Computed values

Within PET-OMat-S (machine-learned potential), ZrAlN2 (I41/amd) is found to have a cell volume per atom of 10.6 Å³/atom.
Hf2AgCu (P4mm, No. 99) was studied in r2SCAN+SOC, where its cell volume per atom equals 18.0 Å³/atom.
VSb4 (C2/c) was studied in PET-OMat-S (machine-learned potential), where its cell volume per atom equals 27.3 Å³/atom.
AgCuTl2S4 (I-42m, No. 121) (under biaxial strain of +3.6% in the (001) plane) was studied in LDA, where its cell volume per atom equals 23.1 Å³/atom.
Within PBEsol, CdIn2SnO6 (R-3, No. 148) is found to have a cell volume per atom of 13.5 Å³/atom.
Ga3C (R-3m, No. 166) was studied in BEEF-vdW, where its cell volume per atom equals 15.3 Å³/atom.
InAl3P4 (Amm2, No. 38) was studied in BEEF-vdW, where its cell volume per atom equals 22.2 Å³/atom.
La2Sc3In2N7 (R3m, No. 160) was studied in r²SCAN, where its cell volume per atom equals 13.6 Å³/atom.
Sc2Ru3Ni (R-3m) was studied in PBEsol, where its cell volume per atom equals 15.2 Å³/atom.
Cd2PCl2 (C2/m) was studied in PBEsol, where its cell volume per atom equals 23.7 Å³/atom. Experiment gives Cd2PCl2 (P21/c) a volume of 23.90 Å³/atom (diffraction).
Within MACE-MPA-0 (machine-learned potential), Ga2AlB2Sb5 (Cm) is found to have a cell volume per atom of 24.6 Å³/atom.
Within HSE06, BeGaAlTe4 (I-4) (-0.8% biaxial strain in the (001) plane) is found to have a cell volume per atom of 28.6 Å³/atom.
LiIrSe2 (P-3m1, No. 164) was studied in r²SCAN, where its cell volume per atom equals 18.1 Å³/atom.
GaAl4As5 (I-4m2, No. 119) was studied in PBEsol, where its cell volume per atom equals 22.8 Å³/atom.
Mg5S4Te (I-4m2) (+2.25% biaxial strain in the (001) plane) was studied in r²SCAN, where its cell volume per atom equals 24.8 Å³/atom.
Within HSE12s, Sc2CuAl3 (Cm, No. 8) is found to have a cell volume per atom of 17.9 Å³/atom.
Within HSE03, SrLuCuSe3 (Cmcm) is found to have a cell volume per atom of 24.0 Å³/atom.
Within r2SCAN+rVV10, FePt2Ni2 (C2/m) is found to have a cell volume per atom of 12.9 Å³/atom.
SrMg2PtGa (I4mm, No. 107) was studied in r²SCAN, where its cell volume per atom equals 23.0 Å³/atom.
L10 AuCu (-0.8% strain applied along the [001] axis) was studied in r²SCAN, where its cell volume per atom equals 14.5 Å³/atom. As measured, unstrained AuCu (P4/mmm) has a volume of 14.39 Å³/atom (diffraction).
Ga4SnAs2Se (I-42m) was studied in LDA, where its cell volume per atom equals 23.9 Å³/atom.
Sc2TiSnO7 (Cm, No. 8) was studied in PBEsol, where its cell volume per atom equals 13.7 Å³/atom.
Within LDA, Ba2TeCl2 (P-3m1, No. 164) is found to have a cell volume per atom of 33.8 Å³/atom.
Within PBEsol, Cu3Te (Pm-3m, No. 221) is found to have a cell volume per atom of 14.6 Å³/atom.
Al2GaSb3 (R3, No. 146) was studied in LDA, where its cell volume per atom equals 28.1 Å³/atom.
Within MACE-MPA-0 (machine-learned potential), SrMg4S5 (C2/m, No. 12) is found to have a cell volume per atom of 19.8 Å³/atom.
ScInAl2N4 (P2/m, No. 10) (pressurized to 6 GPa) was studied in WC, where its cell volume per atom equals 9.8 Å³/atom.
Within AM05, Y2FeZnC (P4/mmm) is found to have a cell volume per atom of 17.3 Å³/atom.
Within PBEsol, PdPtH6 (R-3, No. 148) (under biaxial strain of -0.8% in the (10-10) plane) is found to have a cell volume per atom of 8.0 Å³/atom.
NaAg3Br3I (P4/mmm, No. 123) was studied in r²SCAN, where its cell volume per atom equals 26.0 Å³/atom.
YAlO3 (R-3c) (-1.2% biaxial strain in the (0001) plane) was studied in HSE06, where its cell volume per atom equals 9.9 Å³/atom. In the lab, unstrained YAlO3 (P63/mmc) shows a volume of 12.34 Å³/atom (diffraction).
Within r²SCAN, Ag2PbSiS2Se2 (Fmm2, No. 42) is found to have a cell volume per atom of 24.8 Å³/atom.